Computed values

| Formula | Symmetry | Case | Theory | Remark | Result | expt. |
|---|---|---|---|---|---|---|
| HgZn4Se2Te3 | R3m | - | SevenNet-0 (machine-learned potential) | - | formation energy per atom -0.47 eV per atom | - |
| B20 manganese monosilicide | P2₁3, cubic | - | DFT-r2SCAN | - | volume per atom 11.8 A^3/atom | volume 11.82 Å³/atom (diffraction) |
| Sn₇STe₆ | R3̄m, rhombohedral | - | DFT-r2SCAN | doubtful: the gap is so narrow that the bands may be crossed or inverted | theoretical band gap Eg 0.02 eV | - |
| ordered YTe₀.₅S₀.₅ | R3̄m, rhombohedral | - | DFT-HSE06 | - | mean density of states in a window of roughly ±0.2 eV centred on EF 0.241 states/eV per atom; mean carrier speed at the Fermi energy 3.997 10⁵ m/s | - |
| Y₂Au₃Si | R3̄m, rhombohedral | - | PET-OMat-S (machine-learned potential) | - | Voigt–Reuss–Hill shear modulus 35.32 GPa; VRH-averaged elastic modulus E 94.61 GPa; elastic constant C11 150.6 GPa; elastic constant C12 89.90 GPa; elastic constant C13 61.23 GPa; elastic constant C33 157.9 GPa | - |
| ordered GaSb₀.₂As₀.₈ | I4̄m2, tetragonal | - | DFT-r2SCAN | - | electron effective mass 0.04 m_e | - |
| Hg₃PClI₂ | Pm, monoclinic | - | PET-MAD-S 1.6 (machine-learned potential) | - | K0 18 GPa | - |
| Y2ZnIn | P4/mmm | +1.2% uniaxial strain along [001] | DFT-HSE06 | without LO-TO splitting | highest optical phonon frequency at Γ 152 1/cm | - |
| CuPtF6 | R-3 | -1% uniaxial strain along [0001] | DFT-r2SCAN | - | magnetic moment per atom 0.12 Bohr magnetons per atom | - |
| GeSbTe3 | P21/m | at 1 GPa | r2SCAN+rVV10 | doubtful | mean density of states in a window of roughly ±0.2 eV centred on EF 0.524 states/eV per atom | - |
| Hf₂Sn | I4/mcm, tetragonal | - | DFT (LDA) | - | mean density of states in a window of roughly ±0.2 eV centred on EF 0.368 states/eV per atom | - |
| MoPd₅ | Cmmm, orthorhombic | - | DFT-HSE06 | - | theoretical band gap Eg 0.00 eV | - |
| Sc2HfAg | P4/mmm | - | MACE-MPA-0 (machine-learned potential) | - | Voigt–Reuss–Hill shear modulus 37.07 GPa; VRH-averaged elastic modulus E 95.23 GPa; elastic constant C11 132.0 GPa; elastic constant C12 30.91 GPa; elastic constant C13 59.69 GPa; elastic constant C33 97.98 GPa | - |
| Rb3BAs2 | C2/c | at 1.5 GPa | DFT-HSE06 | - | volume per atom 32.6 A^3/atom | Rb3BAs2 (C2/c) at ambient pressure: volume 34.62 Å³/atom (diffraction) |
| Pt₂NiGa | P4/mmm, tetragonal | strained +4.5% in shear between [001] and [100] | DFT-r2SCAN | - | average distance from each atom to its closest neighbor 2.601 Å; shortest bond length from Ni to its first coordination sphere 2.601 Å; maximum first-shell bond length around nickel 2.755 Å | - |
| LaPd₂Al | R3̄m, rhombohedral | - | DFT-HSE06 | - | K0 88 GPa | - |
| LiCo₂Si | Fm3̄m, cubic | - | AM05 | without LO-TO splitting | highest optical phonon frequency at Γ 561 1/cm | - |
| NiPtPb₂ | P3̄m1, trigonal | - | r2SCAN-L | - | mean density of states in a window of roughly ±0.2 eV centred on EF 0.507 states/eV per atom; mean carrier speed at the Fermi energy 7.642 10⁵ m/s | - |
| strontium yttrium niobate (Sr₂YNbO₆) | C2/m, monoclinic | in the unit cell of Sr₂ScNbO₆ | DFT-r2SCAN | - | theoretical minimum direct band gap 4.050 eV | unstrained Sr2YNbO6 (P21/c): band gap 3.9 eV (powder, diffuse reflectance) |
| perovskite lanthanum lutetium oxide | - | +2% [100] uniaxial strain, lateral dimensions fixed | DFT-HSE06 | - | theoretical band gap Eg 6.25 eV | LaLuO3 (Pnma): optical gap 5.6 eV (at an unstated temperature, on a single crystal) |
| Sc₄InSiC₂ | P6̄m2, hexagonal | - | SevenNet-l3i5 (machine-learned potential) | - | elastic constant C44 57.91 GPa; Poisson's ratio from the Hill-averaged bulk and shear moduli 0.261; polycrystalline longitudinal sound velocity 6.402 km s⁻¹; isotropic aggregate VS 3.640 km s⁻¹; θD^el 465.1 K | - |
| NiAs-type SnCu | P6₃/mmc, hexagonal | strained +3% in shear between [0001] and [112̄0] | PET-OMAD-S (machine-learned potential) | - | lowest optical phonon frequency at Γ (imaginary shown as negative) 109.4 1/cm | - |
| CaAuAgSiGe | C2221 | - | DFT-HSE06 | - | mean density of states in a window of roughly ±0.4 eV centred on EF 0.248 states/eV per atom; energy of mixing ΔE_mix (reference states: CaAuAgGe₂ and CaAuAgSi₂, both in space group I4̄m2) 0.500 meV atom⁻¹ | - |
| K₂MgTiTe₄ | I4̄2m, tetragonal | - | DFT-r2SCAN | - | electron effective mass 1.22 m_e | - |
| LuAlNb₂O₈ | Cm, monoclinic | - | DFT-r2SCAN | - | avg. distance from Al to its 6 NNs 1.978 Å; avg. distance from Lu to its 6 NNs 2.157 Å | - |
| TiNi2In | Fm-3m | - | PET-OMat-S (machine-learned potential) | - | lowest optical phonon frequency at Γ (imaginary shown as negative) 109.9 1/cm | - |
| Rb₂InBiI₆ | R3, rhombohedral | external pressure of 4 GPa | PET-OMAD-S (machine-learned potential) | without LO-TO splitting | highest optical phonon frequency at Γ 135 1/cm | - |
| YRu₂GeSi | I4mm, tetragonal | biaxially strained by +1% in the (001) plane | r2SCAN+SOC | - | theoretical band gap Eg 0.00 eV | - |
| Cu₂HgSiSTe₂Se | Cm, monoclinic | - | PET-OMat-S (machine-learned potential) | without LO-TO splitting | highest optical phonon frequency at Γ 437 1/cm | - |
| Rb₂AgInI₄ | P2/m, monoclinic | - | AM05 | doubtful: it includes the strain energy of another functional's geometry | formation energy per atom -0.88 eV per atom | - |
| FrCs₄HBr₄ | I4/m, tetragonal | ε_[100] = -1.5%, uniaxial | DFT-HSE06 | - | theoretical minimum direct band gap 4.131 eV; energy relative to the unstrained structure 0.566 meV atom⁻¹; σ_uniaxial (tensile > 0) -0.257 GPa | - |
| As₃O₄I | P4/mmm, tetragonal | - | LAK | - | mean density of states in a window of roughly ±0.2 eV centred on EF 0.041 states/eV per atom | - |